DFT results

We ran SOGGA11 on Co substituting for Ni in TiTaNiAu in P4mm (1 in 8) (remark: doubtful: it includes the strain energy of another functional's geometry) and found that its substitution energy is 0.16 eV.

We ran DFT-PBEsol on AgGa4Al3 in C2/m and found that its atomic volume is 17.3 Å³/atom.

When a (110) slab of intermetallic Ag2In3Bi in Fmm2 (9.9 Å film) is calculated with r²SCAN+SOC (remark: doubtful: it includes the strain energy of another functional's geometry), the E_surf is 0.46 J/m².

We ran DFT-PBEsol on a (110) slab of intermetallic Mg5Pd4Sn in P4/mmm (6.6 Å film) and found that its E_surf is 1.14 J/m².

When tungsten titanium molybdenum carbide (WTi3Mo2C6) in C2/m is calculated with r²SCAN+SOC (remark: doubtful: it includes the strain energy of another functional's geometry), the E_form is -0.57 eV atom⁻¹.

When Li substituting for Mg (next to 12 Mg) in Mg14CuBi in P-6m2 (1 in 28) is calculated with MACE-MPA-0 (machine-learned potential), the substitution energy is -0.10 eV.

When a (110) slab of intermetallic ScAg8 in I4/mmm (12.2 Å film) is calculated with DFT (r2SCAN), the mean NN distance is 2.890 angstrom, the slab thickness between the outermost nuclei is 10.36 angstrom and the shortest interatomic contact is 2.856 angstrom.

When an isolated sheet of Sr2TeBr2 in R-3m (2 layers) is calculated with HSEsol+SOC, the electron affinity χ is 2.76 eV.

When Si5C3 in P3m1 is calculated with DFT (r2SCAN), the density of states within about 0.4 eV of the Fermi energy is 0.188 states/eV per atom.

We ran DFT (LDA) on As4S3Te3 in Cm and found that its conduction-band effective mass is 0.16 m_0.

We ran rVV10 on a Mg dopant on an In site in indium gallium selenide (InGaSe3) in P21/m (1 in 8) and found that its substitution energy is -0.81 eV.

When the (001) surface of SrBiAs in Cmcm (8.7 Å film) is calculated with optB88-vdW (remark: doubtful: the cells may differ in a second way, such as a distortion that only some of them made, so their differences needn't come from the stated change), the density of states within about 0.2 eV of the Fermi energy is 0.413 states/eV per atom.

When a (110) slab of intermetallic Nb8Pt in I4/mmm (13.7 Å film) is calculated with HSEsol, the density of states within about 0.2 eV of the Fermi energy is 0.767 states/eV per atom.

When a Hf dopant on a W site (next to 4 Ta and 4 W) in intermetallic Ta2W5 in R-3m (1 in 20) is calculated with r²SCAN+SOC (remark: doubtful: it includes the strain energy of another functional's geometry), the substitution energy is 0.77 eV.

When a Se dopant on a N site (site 2 of 2) in AgAuC4N4 in P2/c (1 in 16) is calculated with AM05, the calculated largest spacing between adjacent energy levels near the Fermi level is 1.093 eV and the calculated gap between the highest occupied and lowest unoccupied levels is 0.236 eV.

When a (110)-oriented film of intermetallic Ir2Co2NiAl5 (about 8 Å thick ({101} on the underlying tetragonal axes), with Si for the outermost Al) is calculated with hybrid DFT (HSE06), the WF is 4.62 eV.

When a (10-10) slab of intermetallic CoIn in P6/mmm (10.4 Å film) is calculated with HISS, the calculated energy band gap is 0.00 eV.

We ran DFT (r2SCAN) on a Mn dopant on a Ti site (next to 4 Ir, 4 Rh and 4 Ti) in intermetallic Ti3IrRh2 in P4/mmm (1 in 12) and found that its density of states within about 0.4 eV of the Fermi energy is 0.811 states/eV per atom, its spin polarisation of the electronic states near the Fermi level is -9.90 % and its largest on-site spin moment is 4.033 μB.

When a neutral Ta vacancy defect (6-fold site) in WTa2CN2 in P1 (36-atom cell) is calculated with DFT (r2SCAN), the average nearest-neighbor outward relaxation at the defect site is 0.059 angstrom and the maximum host-atom displacement Δr_max is 0.132 angstrom.

In experiments on La2Pd2O5 (P42/m), the volume is 14.05 Å³/atom (diffraction). When lanthanum palladium oxide (La2Pd2O5) in P42/m is calculated with DFT-PBEsol, the atomic volume is 13.7 Å³/atom.

When a neutral H interstitial defect in strontium actinium iron oxide (SrAcFeO4) in I4mm (35-atom cell) is calculated with DFT (r2SCAN), the density of states within about 0.4 eV of the Fermi energy is 0.234 states/eV per atom, the spin polarisation of the electronic states near the Fermi level is -83.80 %, the net magnetic moment of the simulation cell (spin only) is 23.75 μB and the largest on-site spin moment is 3.869 μB.

We ran DFT (LDA) on NbCl3Br in C2/m and found that its incompressibility is 33 GPa.

We ran HSEsol on the (11-20) surface of RbScHgBr6 in P312 (3.5 Å film) and found that its IP is 7.63 eV.

We ran DFT-PBEsol on an I dopant on a Se site in CeSeH in P63/mmc (1 in 8) and found that its unit-cell parameter a is 3.976 angstrom, its unit-cell edge length c is 7.899 angstrom, its avg. dopant–NN distance (12 neighbors) is 3.068 angstrom and its per-atom volume change ΔV/V_0 is 2.967 %.

We ran DFT (r2SCAN) on a Sn dopant on a Mg site in zinc-blende MgSe in F-43m (1 in 27) and found that its substitution energy is 3.18 eV.

We ran DFT-PBEsol on a (101) slab of intermetallic Ti4NbGa3 in I4/mcm (11.2 Å film) and found that its net magnetization is 0.11 μB/atom.

When neutral Rh on the La site in intermetallic La2Rh3Al in R-3m (24-atom cell) is calculated with vdW-DF-cx, the density of states within about 0.4 eV of the Fermi energy is 0.529 states/eV per atom.

When a Si dopant on a Ti site (8-fold site) in intermetallic Ti5Sn3 in P63/mcm (1 in 20) is calculated with rSCAN, the density of states within about 0.4 eV of the Fermi energy is 0.838 states/eV per atom.

When a neutral Xe interstitial defect in barium manganese zinc fluoride (BaMnZnF6) in P312 (27-atom cell) is calculated with SCAN, the net magnetic moment of the simulation cell (spin only) is 15 μB and the largest on-site spin moment is 4.596 μB.

We ran DFT-PBEsol on a (110) slab of scandium titanium nitride (Sc4TiN5) in I4/mmm (6.6 Å film) and found that its density of states within about 0.2 eV of the Fermi energy is 0.171 states/eV per atom.

When a (11-20) slab of MoGeO2 in R-3m (5.6 Å film) is calculated with hybrid DFT (HSE06), the WF is 4.33 eV.

When ZrSSe in Pnma is calculated with DFT (r2SCAN), the atomic volume is 19.3 Å³/atom.